Simulation summary

WC gives Pb2SeS (space group P4/mmm) ([001] axis strained uniaxially by +1.6%) a calculated Eg (direct) of 0.383 eV. In experiments on unstrained PbS0.5Se0.5 (alloy, Fm-3m), the band gap is 0.33 eV (300 K).
PBE0@PBE predicts that Ba3ZrSn2O9 (space group P4/mmm) (+2.4% (001) biaxial strain, out-of-plane dimension fixed) has a calculated Eg (direct) of 3.331 eV.